DFT results

Cu2O (space group Pn-3m) by PBEsol (remark: without LO-TO splitting) => highest zone-center phonon frequency 669 cm-1; vs expt.: highest zone-centre phonon = 79 meV (Γ4- (Γ15-) mode)
C2InV (space group No. 186) by HSE06 => theoretical smallest direct gap 1.237 eV
CdPtInPb (space group F-43m) by PBE => formation energy 0.06 eV/atom
InS (space group Pnnm) by RPBE => theoretical band gap 1.54 eV; vs expt.: band gap = 2.07 eV (β, orthorhombic, indirect)
S7SeSn2Ti2 (space group No. 156) by r²SCAN+rVV10 (remark: doubtful: it includes the strain energy of another functional's geometry) => formation energy -1.02 eV/atom
Ga2Lu3Mn3Si (space group No. 174), -3% (0001) biaxial strain by PBEsol => strain normal to the (0001) plane 3.372 %
YSc2N3 (space group P4/mmm), +1.5% biaxial strain in the (100) plane by LDA => volume 12.3 Å³/atom
AgCu7O4 (space group No. 12) by PBE => lattice constant a 6.404 Å, lattice constant c 8.906 Å, density 6.066 g/cm³, mean distance to the nearest neighbour 1.889 Å, β of the conventional cell 96.92 °
CuMn3Zn4 (space group No. 229), -2% (111) biaxial strain by SevenNet-0 (machine-learned potential) => energy relative to the unstrained cell 5.151 meV/atom, mean in-plane stress, positive in tension -2.909 GPa
InP, +1.5% (001) biaxial strain by PBEsol => energy relative to the unstrained cell 2.774 meV/atom, mean in-plane stress, positive in tension 1.287 GPa
Hf5Sc (space group No. 189) by rSCAN => density of states within about 0.2 eV of the Fermi level 0.627 states/eV per atom
Ge3STe2 (space group No. 139) by PBE => volume 24.8 Å³/atom
O8Ti3Zr (space group No. 8), +0.8% (100) biaxial strain by HSEsol => theoretical smallest direct gap 4.474 eV
Br3Cl3Ge2Rb2 (space group No. 115) by PBEsol => hole mass (harmonic mean over directions) 0.035 m_e
BiO3Ru (space group No. 160) by SevenNet-l3i5 (machine-learned potential) => shear modulus (Hill average) 27.20 GPa, Young's modulus (Hill average) 75.33 GPa, elastic constant C11 169.3 GPa, elastic constant C12 122.4 GPa, elastic constant C13 92.53 GPa, elastic constant C33 101.8 GPa
Ca2O6SnTi (space group No. 123) by PBEsol => formation energy -2.66 eV/atom
CdPb5Te6 (space group No. 12), ε_[100] = -2%, uniaxial by PBEsol => theoretical smallest direct gap 0.725 eV
Al3As5GaIn (space group No. 160), +1.5% (0001) biaxial strain, out-of-plane dimension fixed by GFN1-xTB (tight binding) => energy relative to the unstrained cell 4.386 meV/atom, mean in-plane stress, positive in tension 1.986 GPa
AlCu (space group No. 65) by PBE => density 5.385 g/cm³, mean distance to the nearest neighbour 2.537 Å, lattice constant a 2.865 Å, lattice constant b 4.653 Å, lattice constant c 4.188 Å, mean distance from the Al site to its 10 nearest neighbours 2.681 Å; vs expt.: AlCu (body-centered orthorhombic): density = 5.13 g/cm³
OSn, free-standing 2D crystal, +1.6% in-plane biaxial strain by HSE06@PBE => theoretical band gap 3.27 eV
Ge2SSe, free-standing 2D crystal by PBE (remark: doubtful) => lattice constant b 4.393 Å
OZn (space group No. 186) by PBE => volume 12.3 Å³/atom
Gd3AlGe (space group Pm-3m) by revPBE => largest spin moment on one atom 7.254 μB
Hf (space group Fm-3m) by PBE => density of states within about 0.2 eV of the Fermi level 1.486 states/eV per atom, mean Fermi velocity 4.483 10⁵ m/s
Hf3NbO8 (space group P-4m2), -1.6% biaxial strain in the (110) plane by r²SCAN => strain normal to the (110) plane 0.767 %
Al2Ga3InN6 (space group No. 8), under uniaxial strain of +2% in the [010] direction, other dimensions fixed by HSE06@PBE => theoretical smallest direct gap 2.953 eV
HfO6Pb2Ti (space group No. 160) by r²SCAN => volume 13.3 Å³/atom
Al by PW91 => density of states within about 0.2 eV of the Fermi level 0.396 states/eV per atom, mean Fermi velocity 15.12 10⁵ m/s, shear modulus (Hill average) 29.22 GPa, Young's modulus (Hill average) 77.60 GPa, elastic constant C11 109.6 GPa, elastic constant C12 57.95 GPa; vs expt.: shear modulus = 26 GPa (bulk), Young's modulus = 69 GPa (bulk), C11 = 108.2 GPa (fcc), C12 = 60.41 GPa (single crystal, 300 K)
HgPSe2 (space group No. 166) by PBE => density 7.232 g/cm³, mean distance to the nearest neighbour 2.743 Å, lattice constant a 3.859 Å, lattice constant c 20.81 Å, mean distance from the P site to its 6 nearest neighbours 2.654 Å
GeNi2Si (space group No. 11), -1% (001) biaxial strain by PBEsol (remark: doubtful) => energy relative to the unstrained cell 2.328 meV/atom
wurtzite CuI (space group P63mc) by GFN1-xTB (tight binding) => volume 29.7 Å³/atom; vs expt.: volume = 28.51 Å³/atom (diffraction)
Ge11Si4Sn (space group No. 6), +1% (010) biaxial strain by PBE => volume 24.1 Å³/atom